Simulation summary

Calculations on ordered In0.5Ga0.5Se (R3m) (P = 4 GPa) with rVV10 (remark: doubtful: the gap is so narrow that the bands may be crossed or inverted) yield a calculated smallest direct gap of 0.127 eV. With PBE+U, we obtain for LiMnO4Si (P212121) a volume of 10.4 Å³ per atom. Calculations on ordered Ta0.5Nb0.5Co2 (F-43m) (NSP calculation) with DFT-PBEsol yield a volume of 12.2 Å³ per atom. Calculations on CdGeO7Si2 (C2) (constrained to the CdSnSi2O7 lattice) with RPBE yield a calculated smallest direct gap of 2.160 eV. Calculations on ordered W0.75Mo0.25Ge0.25Si1.75 (Pm) ((010) in-plane biaxial strain of -1%) with DFT-r2SCAN yield a density of states within about 0.4 eV of the Fermi level of 0.104 states/eV per atom, an energy relative to the unstrained cell of 5.585 meV/atom and a mean in-plane stress, positive in tension of -6.384 GPa. Calculations on HfTiN (Cmmm) (-3% biaxial strain in the (100) plane) with DFT-PBEsol yield a volume of 13.0 Å³ per atom. With revPBE, we obtain for ordered Sn0.5Ge0.5 (I-4m2) a density of states within about 0.2 eV of the Fermi level of 0.454 states/eV per atom and a mean Fermi velocity of 12.08 10⁵ m/s. Calculations on ordered Sc0.5Ga0.5N (P3m1) (+2% (11-20) biaxial strain, out-of-plane dimension fixed) with DFT-PBE yield a mean distance to the nearest neighbour of 2.030 Å, a shortest distance from N to its first shell of neighbours of 1.991 Å and a longest distance from N to its first shell of neighbours of 2.182 Å. With HSEsol, we obtain for HfO4Si (C2/m) a calculated smallest direct gap of 6.525 eV. Calculations on C4Si3Ta (P3m1) with GFN1-xTB (tight binding) yield a density of states within about 0.2 eV of the Fermi level of 0.457 states/eV per atom, a shear modulus (Hill average) of 77.06 GPa, a Young's modulus (Hill average) of 202.1 GPa, an elastic constant C11 of 305.4 GPa, an elastic constant C12 of 128.2 GPa and an elastic constant C13 of 93.51 GPa. Calculations on α-SnO (P4/nmm) with PBE+D3(BJ) yield a density of states within about 0.2 eV of the Fermi level of 0.033 states/eV per atom. With PBE+D3, we obtain for GeO2 (I4/m) (remark: doubtful: it includes the strain energy of another functional's geometry) a formation energy of -1.64 eV per atom. In experiments on GeO2 (phase not stated), the formation enthalpy is -128.6 kcal/mol (298 K). Calculations on ordered Sn0.5Ge0.5O2 (Cmmm) ([100]–[001] shear strain: +0.75%) with HSE06@PBE yield a calculated band gap of 2.77 eV. Calculations on Al5As4InP2 (Pmm2) ((010) in-plane biaxial strain of +1.2%) with HSE06@PBE yield a calculated band gap of 1.88 eV. Calculations on BiNbO6Pb2 (Pmm2) with DFT-PBE yield a volume of 17.7 Å³ per atom. Calculations on NiPdPt2Si4 (Pm) ((100) in-plane biaxial strain of -1.2%) with MACE-MPA-0 (machine-learned potential) yield a volume of 14.2 Å³ per atom. Calculations on InSbSe3 (C2/m) with DFT (LDA) yield a density of states within about 0.2 eV of the Fermi level of 0.205 states/eV per atom. With DFT-PBEsol, we obtain for AgAsZn (F-43m) a density of states within about 0.2 eV of the Fermi level of 0.131 states/eV per atom, an elastic constant C11 of 90.56 GPa, an elastic constant C12 of 74.64 GPa and an elastic constant C44 of -7.79 GPa. Calculations on chalcopyrite MgP2Si with DFT-PBEsol (remark: without LO-TO splitting) yield a highest zone-center phonon frequency of 480 cm⁻¹. Calculations on B4MnNb (Pmmm) (-3% uniaxial deformation along [010]) with MACE-MPA-0 (machine-learned potential) yield a volume of 8.5 Å³ per atom. Calculations on rutile O2Ti ((001) in-plane biaxial strain of -0.5%) with MACE-MPA-0 (machine-learned potential) yield an energy relative to the unstrained cell of 0.549 meV/atom and a mean in-plane stress, positive in tension of -1.661 GPa. With PET-MAD-S 1.6+D3(BJ) (machine-learned potential), we obtain for Y2InN3 (P-3m1) (at 10 GPa) a volume of 13.0 Å³ per atom. With DFT-PBE, we obtain for AgCo2Ti (P-6m2) a resistivity times mean free path, ρλ (mean over directions) of 9.733 10⁻¹⁶ Ω m², a resistivity times mean free path, ρλ (in the basal plane) of 8.133 10⁻¹⁶ Ω m² and a resistivity times mean free path, ρλ (along c) of 16.05 10⁻¹⁶ Ω m². With RPBE, we obtain for alpha-LiAlO2 (R-3m) (-1.5% uniaxial strain along [0001]) a lowest optical phonon at the zone centre (negative if imaginary) of 235.8 cm⁻¹ and a mean electronic relative permittivity of 3.102. Calculations on Mn6ZnSn6 (P6/mmm) with DFT-PBE yield a largest spin moment on one atom of 2.520 μB. With rSCAN, we obtain for InSi (P63mc) a density of states within about 0.2 eV of the Fermi level of 0.480 states/eV per atom, a mean Fermi velocity of 7.756 10⁵ m/s and an energy relative to the I-4m2 structure of -2.91 meV/atom. Calculations on MnN (I-4m2) ((001) in-plane biaxial strain of -1.5%) with DFT-PBE yield a density of states within about 0.4 eV of the Fermi level of 0.878 states/eV per atom, a largest spin moment on one atom of 1.478 μB, an energy relative to the unstrained cell of 2.179 meV/atom and a mean in-plane stress, positive in tension of -2.068 GPa. In experiments on unstrained MnN (theta-MnN, tetragonally distorted NaCl type, I4/mmm), the ordered moment is 3.3 μB (for Mn, 300 K, neutron powder diffraction). With MEAM (force field), we obtain for FeMnNi6 (P4/mmm) ((100) in-plane biaxial strain of +1.5%) an energy relative to the unstrained cell of 3.667 meV/atom and a mean in-plane stress, positive in tension of 3.412 GPa. Calculations on SrLaFe2O6 (P4/mmm) (-1% uniaxial strain along [001]) with DFT-PBEsol yield a volume of 11.0 Å³ per atom. With PET-OMat-S (machine-learned potential), we obtain for hcp Y (P63/mmc) (+1.2% biaxial strain in the (0001) plane) an energy relative to the unstrained cell of 1.866 meV/atom and a mean in-plane stress, positive in tension of 0.768 GPa. Calculations on O4PbRu (P-421m) ((100) in-plane biaxial strain of -1%) with MACE-MPA-0 (machine-learned potential) yield an energy relative to the unstrained cell of 1.315 meV/atom and a mean in-plane stress, positive in tension of -1.622 GPa. With DFT-PBE, we obtain for a sheet of WSe2 (remark: without LO-TO splitting) a highest zone-center phonon frequency of 300 cm⁻¹.